{"formula": "HfTiO4", "sg": "C2/m", "xc": "DFT-PBE", "calculated smallest direct gap [eV]": 3.037}
{"formula": "tetragonal NiKPS₄", "sg": "P4₂/mnm", "xc": "RPBE", "calculated largest energy gap near the Fermi level [eV]": 1.010, "calculated HOMO-LUMO gap [eV]": 1.010}
{"formula": "rhombohedral PtNiTe₂ (platinum nickel telluride)", "sg": "R3m", "case": "neutral Ni antisite on the Te site (Ni_Te) (next to 3 Ni), 28-site supercell", "xc": "DFT-PBEsol", "average outward displacement of the defect's nearest neighbors [Å]": -0.376, "maximum displacement of a host atom from its unrelaxed position [Å]": 0.514}
{"formula": "Sb₄S₃Te₃", "case": "Bi dopant on a Te site (Bi_Te) (site 1 of 3) in a sheet, 1 of 6 replaced", "xc": "DFT-PBEsol", "ΔE_sub [eV]": 1.25}
{"formula": "intermetallic W₂Mo", "case": "(001)-oriented slab, slab thickness of about 14 Å", "xc": "DFT-PBE", "work function Φ [eV]": 4.16}
{"formula": "tetragonal Cs₅Sr₂Sb₃ (cesium strontium antimonide)", "sg": "I4/mmm", "xc": "DFT-PBE", "average volume per atom [Å³/atom]": 50.2}
{"formula": "monoclinic HgCd₂S₂Se", "sg": "Cm", "case": "(010) slab, 6.2 Å thick film", "xc": "DFT-r2SCAN", "E_surf [J/m²]": 0.38}
{"formula": "Nb2WMo2", "sg": "C2/m", "case": "(100) surface, 19.5 Å film", "xc": "DFT-PBEsol", "density of states within about 0.2 eV of the Fermi energy [states/eV per atom]": 0.625}
{"formula": "fcc Cu", "measured": "plasma energy = 8.8 eV (Drude fit to optical data)", "xc": "DFT-PBEsol", "density of states within about 0.4 eV of the Fermi energy [states/eV per atom]": 0.326, "Drude plasma energy ħω_p averaged over directions [eV]": 9.106, "directionally averaged resistivity–mean free path product [10⁻¹⁶ Ω m²]": 6.540}
{"formula": "triclinic K₄TiO₄ (potassium titanium oxide)", "sg": "P1̄", "xc": "DFT-PBEsol", "formation energy per atom [eV/atom]": -2.15}
{"formula": "tetragonal intermetallic MnFeAl₂Sn₂", "sg": "P4̄m2", "xc": "DFT-PBEsol", "calculated electronic band gap [eV]": 0.00}
{"formula": "trigonal Sn₂Si₃C₄Ge", "sg": "P3m1", "case": "P dopant on a C site (P_C) (next to 3 Si and 1 Sn), 1 of 16 replaced", "xc": "DFT-r2SCAN", "ΔE_sub [eV]": -0.48}
{"formula": "orthorhombic Si₂CGe", "sg": "Pmn2₁", "xc": "PBE+D3(BJ)", "density of states within about 0.2 eV of the Fermi energy [states/eV per atom]": 0.134}
{"formula": "trigonal W₂Sn₂S₄Te₃Se", "sg": "P3m1", "xc": "DFT-PBEsol", "remark": "doubtful: it includes the strain energy of another functional's geometry", "formation energy referenced to the P3m1 phases of SnWS₂Se₂ and SnWS₂Te₂ [meV atom⁻¹]": 31.02}
{"formula": "monoclinic Sc₅InN₆ (scandium indium nitride)", "sg": "C2/m", "case": "(010) slab, 9.7 Å thick film", "xc": "DFT-PBE", "calculated smallest direct gap [eV]": 0.963}
{"formula": "hexagonal TaMoS₄ (tantalum molybdenum sulfide)", "sg": "P6̄m2", "case": "P dopant on a S site (P_S) (next to 3 Mo), 1 of 16 replaced", "xc": "PBE+D3(BJ)", "lattice parameter along the a axis [Å]": 3.237, "c-axis length [Å]": 11.86, "average bond length at the dopant site (3 nearest neighbors) [Å]": 2.420, "relative change in mean atomic volume [%]": -0.680}
{"formula": "orthorhombic SnSi₇ (tin silicide)", "sg": "Cmm2", "case": "neutral Si-site vacancy (V_Si) (site 2 of 5), 24-site supercell, μ_Sn at the Sn-rich limit", "xc": "revPBE", "remark": "doubtful: it includes the strain energy of another functional's geometry", "ΔE_f [eV]": 1.84}
{"formula": "CdBe3S3Se", "sg": "P3m1", "case": "As substituting for S (site 1 of 3), 1 in 12", "xc": "DFT-r2SCAN", "lattice parameter along the a axis [Å]": 3.627, "c-axis length [Å]": 12.40, "average distance from the dopant site to its nearest neighbor [Å]": 2.198, "relative change in mean atomic volume [%]": 0.379}
{"formula": "tetragonal intermetallic CuZr₂", "sg": "I4/mmm", "case": "(110) slab, 4.5 Å thick film", "xc": "MS2", "density of states within about 0.2 eV of the Fermi energy [states/eV per atom]": 1.512}
{"formula": "Si2N2O", "sg": "Cmc21", "case": "(010) surface, 8.3 Å film", "xc": "DFT-PBEsol", "remark": "doubtful: it includes the strain energy of another functional's geometry", "E_surf [J/m²]": 2.15}
{"formula": "trigonal CdMgSSe", "sg": "P3m1", "case": "(112̄0) slab, 4.2 Å thick film", "xc": "DFT-r2SCAN", "E_surf [J/m²]": 0.41}
{"formula": "rhombohedral Cs₂SBr₃I₃", "sg": "R3m", "xc": "DFT-PBEsol", "density [g/cm^3]": 4.655, "⟨d_NN⟩ [Å]": 2.876, "lattice parameter along the a axis [Å]": 7.765, "c-axis length [Å]": 18.82, "average distance between Cs and its 12 nearest neighbours [Å]": 3.872}
{"formula": "trigonal Cd₂SeTe", "sg": "P3m1", "case": "(112̄0) slab, 6.8 Å thick film", "xc": "revPBE", "electron affinity χ [eV]": 3.76}
{"formula": "Al2O3", "sg": "R-3", "measured": "Al2O3 (phase not stated): formation enthalpy = -1676 kJ/mol (298.15 K)", "xc": "SevenNet-0+D3(BJ) (machine-learned potential)", "formation energy per atom [eV/atom]": -3.06}
{"formula": "monoclinic ScGa₂Al₃N₆ (scandium gallium aluminum nitride)", "sg": "C2/m", "case": "(010) slab, 13.4 Å thick film", "xc": "PBE0", "calculated smallest direct gap [eV]": 2.198}
{"formula": "monoclinic Ta₃NbC₄ (tantalum niobium carbide)", "sg": "C2/m", "xc": "DFT-PBEsol", "average volume per atom [Å³/atom]": 11.0}
{"formula": "monoclinic PdPtGeSi", "sg": "P2₁/m", "case": "Ga dopant on a Ge site (Ga_Ge), 1 of 8 replaced", "xc": "PET-MAD-S 1.6 (machine-learned potential)", "ΔE_sub [eV]": -0.69}
{"formula": "Cu2NI", "sg": "C2", "case": "(100) surface, 7.0 Å film", "xc": "RPBE", "work function Φ [eV]": 5.51}
{"formula": "tetragonal Sc₂GaAlN₄ (scandium gallium aluminum nitride)", "sg": "P4/mmm", "case": "(110) slab, 10.8 Å thick film", "xc": "DFT-PBEsol", "⟨d_NN⟩ [Å]": 2.083, "geometric slab thickness excluding atomic radii [Å]": 8.704, "min. internuclear distance [Å]": 1.986}
{"formula": "rhombohedral intermetallic Au₂InSnBi₂", "sg": "R3m", "xc": "DFT-PBEsol", "lattice parameter along the a axis [Å]": 4.719, "c-axis length [Å]": 24.44, "density [g/cm^3]": 11.05, "⟨d_NN⟩ [Å]": 2.919, "min. internuclear distance [Å]": 2.898}
{"formula": "tetragonal ThCu₂Si₂ (thorium copper silicide)", "sg": "P4/nmm", "case": "(100) slab, 6.1 Å thick film", "xc": "DFT-r2SCAN", "⟨d_NN⟩ [Å]": 2.513, "geometric slab thickness excluding atomic radii [Å]": 4.398, "min. internuclear distance [Å]": 2.350}
{"formula": "2H ε-GaSe", "case": "neutral interstitial Li (Liᵢ), -0.75% biaxial (0001) strain, 32-atom supercell, Se-rich conditions", "xc": "r²SCAN+D3(BJ)", "remark": "doubtful: it includes the strain energy of another functional's geometry", "ΔE_f [eV]": -0.20}